Calculated properties

| formula | symmetry | case | theory | formation energy [eV per atom] | experiment |
|---|---|---|---|---|---|
| LiTi2F6 | F222 | - | r2SCAN+U | -3.36 | - |
| MgV4O5 | I4/m | - | r²SCAN | -2.36 | - |
| U₂PbO₄Cl₄ | C2/m, #12 | - | r2SCAN+rVV10 | -2.62 | - |
| Ta₃NdS₆ | P6₃22, #182 | - | GGA-PBE | -1.38 | - |
| AlHgBa₂Si₂ | P-6m2, #187 | - | r²SCAN | -0.46 | - |
| UBN2 | P21/m | - | r²SCAN | -1.14 | - |
| TiMnI₄ | C2/m, #12 | - | r2SCAN+U+rVV10 | -0.94 | - |
| PtRb₂BrCl₃ | Amm2, #38 | - | HSEsol | -1.47 | - |
| RhTe₆ | R-3, #148 | - | r2SCAN+rVV10 | -0.17 | - |
| MnGeF₆ | R-3, #148 | - | GGA-PBEsol | -2.40 | - |
| K2MnVCl6 | P21/c | - | GGA-PBE | -1.49 | - |
| VCrI₂Cl₂ | C2/c, #15 | - | r2SCAN+U+rVV10 | -1.05 | - |
| AgReO4 | Imma | no spin | r²SCAN | -1.37 | AgReO4 (I41/a): formation enthalpy = -736.4 kJ/mol |
| half-Heusler SnAuEr | F-43m, #216 | - | r2SCAN+rVV10 | -0.96 | - |
| Au₂Mg | I4/mmm, #139 | - | r²SCAN | -0.47 | - |
| TiCu2Si2 | I4/mmm | - | r2SCAN+rVV10 | -0.31 | - |